Within MACE-MPA-0 (machine-learned potential), CrPO5 (P4/n) (remark: doubtful: it relaxed to a cell whose proportions differ from the given one's by over 8%) is found to have an atomic volume of 14.1 Å³/atom. Within PET-OMat-S (machine-learned potential), GeSiO4 (F-43m) (pressurized to 5 GPa) is found to have an atomic volume of 18.5 Å³/atom. Ag2Se (I4/mmm) was studied in PBE+D3(BJ), where its atomic volume equals 21.1 Å³/atom. Experiment gives Ag2Se (P212121) a volume of 19.80 Å³/atom (diffraction). PbZnSSe (P3m1) (pressurized to 6 GPa) was studied in WC, where its atomic volume equals 25.1 Å³/atom. Within vdW-DF-cx, ScBi2FeO6 (C2/m) is found to have an atomic volume of 12.5 Å³/atom. Within DFT (PBE), η-Hf3N2 (R-3m) (-1% uniaxial strain along [0001]) is found to have an atomic volume of 13.9 Å³/atom. HfNbAlC (P-3m1) was studied in DFT (PBEsol), where its atomic volume equals 15.3 Å³/atom. rocksalt TaC (Fm-3m) (pressurized to 3 GPa) was studied in DFT (PBE), where its atomic volume equals 11.1 Å³/atom. In experiments on TaC (Fm-3m) at ambient pressure, the volume is 11.04 Å³/atom (diffraction). HfTi3O8 (P2) (-1% [001] uniaxial strain) was studied in GFN1-xTB (tight binding), where its atomic volume equals 9.6 Å³/atom. Within SevenNet-l3i5 (machine-learned potential), MgCr2O4 (Cmc21) is found to have an atomic volume of 9.9 Å³/atom. In experiments on MgCr2O4 (Fd-3m), the volume is 10.32 Å³/atom (293 K, diffraction). Within PET-OMat-S (machine-learned potential), Gd2NiAlO6 (P4/mmm) (pressurized to 4.5 GPa) is found to have an atomic volume of 10.4 Å³/atom. CdZrO3 (R3c) (-1.5% uniaxial strain along [1-100]) was studied in DFT (PBEsol), where its atomic volume equals 12.8 Å³/atom.